When Sc2O3 (Ia-3) is measured, the volume is 11.96 Å³/atom (diffraction). We ran r2SCAN+U on Sc2O3 (space group Immm) (NSP calculation) and found that its volume is 12.5 Å³/atom. When RuO3 (space group P21/c) is calculated with r2SCAN+rVV10, the volume is 10.7 Å³/atom. When SrFe2O3(OH)2·9H2O (space group P-1) is calculated with r2SCAN+rVV10, the volume is 8.5 Å³/atom. When BaBiZnF7 (space group P21/c) is calculated with r²SCAN, the volume is 14.8 Å³/atom. When In2Ge2Te5 (space group R-3m) is calculated with r2SCAN+rVV10, the volume is 32.0 Å³/atom. We ran r²SCAN on MnInAl2 (space group Cmcm) and found that its volume is 17.4 Å³/atom. When As2Te3 (C2/m) is measured, the volume is 28.35 Å³/atom (300 K, diffraction). When As2Te3 (space group P31) is calculated with r2SCAN+rVV10, the volume is 30.6 Å³/atom. We ran r2SCAN+rVV10 on Mg5N2Te2 (space group Imma) and found that its volume is 18.2 Å³/atom. We ran r²SCAN on WRe2Fe8Be4Si (space group P4/mmm) and found that its volume is 11.3 Å³/atom. When Mg3Be7H20 (space group Pc) is calculated with r2SCANh, the volume is 8.5 Å³/atom. When TiGeRuO6 (space group P-1) is calculated with r²SCAN, the volume is 10.1 Å³/atom. We ran r2SCAN+U on RbAgFeF6 (space group Pnma) and found that its volume is 16.1 Å³/atom. When Bi2WTe5 (space group P-1) is calculated with r2SCAN+rVV10, the volume is 31.9 Å³/atom. We ran r²SCAN on BaMoSe4 (space group P4/nbm) and found that its volume is 34.6 Å³/atom. We ran r2SCAN+rVV10 on Mn2InTiTe5 (space group P21/m) and found that its volume is 26.7 Å³/atom. When SrCuS2O6 (space group P-1) is calculated with r²SCAN, the volume is 14.6 Å³/atom.